First-principles data

formula	space group	case	experiment	method	result
Ag<sub>3</sub>O<sub>14</sub>V<sub>5</sub>	No. 157	-	-	HSE06 hybrid DFT	calculated energy band gap 3.30 eV
FeLi<sub>4</sub>Ni<sub>3</sub>O<sub>8</sub>	No. 2	-	-	r2SCAN+U, harmonic	lowest ω<sub>opt</sub>(Γ) (r2SCAN+U, < 0 if imaginary) 153 cm-1; max. phonon frequency at q = 0 (r2SCAN+U, without NAC) 594 cm-1; lowest phonon frequency at cell-doubling wave vectors (r2SCAN+U, negative if imaginary) 84 cm-1; lowest phonon frequency ω<sub>min</sub> in r2SCAN+U (negative if imaginary, otherwise set to 0) 0 cm-1; maximum phonon frequency (r2SCAN+U) 639 cm-1; average vibrational frequency from r2SCAN with a Hubbard U correction 372 cm-1
As<sub>2</sub>Ga<sub>2</sub>MgS<sub>2</sub>Se<sub>2</sub>	No. 164	-	-	HSE06 hybrid DFT	calculated energy band gap 1.26 eV
AlLiCs$_{2}$Cl$_{6}$	P$\bar{3}$m1	-	-	r2SCAN+rVV10	total magnetic moment per atom 0.00 μB/atom
BSnY<sub>3</sub>	No. 221	-	-	r2SCAN+rVV10	formation energy per atom -0.61 eV atom⁻¹
BaBi<sub>4</sub>Cl<sub>2</sub>O<sub>6</sub>	No. 139	-	-	r2SCAN+rVV10	formation energy per atom -1.63 eV atom⁻¹
I<sub>2</sub>Li<sub>4</sub>O<sub>6</sub>Te<sub>2</sub>	No. 14	-	-	r2SCAN+rVV10	volume 18.9 A^3/atom
InTeBr	P21/c	-	-	r2SCAN+rVV10	density 5.14 g cm⁻³; E<sub>compound</sub> − E<sub>competing</sub> phases -10 meV atom⁻¹; energy of cohesion 2.90 eV atom⁻¹
KMn<sub>2</sub>PSe	No. 107	-	-	r2SCAN+rVV10	separation ΔE between the top valence band and the next lower band at the hole band edge 0.79 eV; minimum CB to CB+1 separation ΔE<sub>min</sub> around the CBM 0.11 eV; minimum energy spacing between the highest and second-highest valence bands near the band edge 0.35 eV
As<sub>2</sub>Li<sub>2</sub>O<sub>4</sub>Th<sub>3</sub>	No. 139	temperature: 300	-	Boltzmann equation in PET-MAD, on a structure that the potential relaxed and DFT didn't	relative coherence contribution to the lattice thermal conductivity at room temperature (BTE, machine-learned potential) 4 %; proportion of heat-carrying phonon scattering due to 4-phonon interactions at room temperature (Peierls-Boltzmann equation, machine-learning force field) 6 %; phonon mean free path at 50% cumulative lattice thermal conductivity at room temperature (BTE, machine-learning potential) 18.7 nm
Si<sub>3</sub>Y	No. 139	-	-	r2SCAN meta-GGA	Fermi velocity 5.70 10⁵ m/s
Mg2GeO4	Pnma	-	Mg2GeO4 (Fd-3m): volume = 10.01 Å³/atom (diffraction)	r2SCAN meta-GGA	volume 10.9 A^3/atom